Simulation summary

Q: What does HSE06@PBE give for moissanite-6H (carborundum) (+1.5% biaxial strain in the (0001) plane)?
A: The computed minimum direct energy gap is 4.164 eV.
When unstrained SiC (cubic, F-43m) is measured, the smallest direct gap is 6.0 eV (300 K).

Q: What does HSE06+D3(BJ) give for Sc3InGa2N6 [Cm, no. 8] (+1.5% biaxial strain in the (001) plane)?
A: The computed minimum direct energy gap is 2.544 eV.

Task: estimate the r²SCAN+rVV10 result for AlN (aluminium nitride) [P-6m2, no. 187] (started as WC type).
Answer: computed minimum direct energy gap 2.303 eV
Experiment gives AlN (F-43m) a smallest direct gap of 5.93 eV (film, spectroscopic ellipsometry).

Task: estimate the GW (G₀W₀@PBEsol) result for anatase-type tin(IV) oxide [I41/amd, no. 141].
Answer: computed minimum direct energy gap 3.546 eV
When SnO2 (P42/mnm) is measured, the band gap is 3.6 eV (bulk).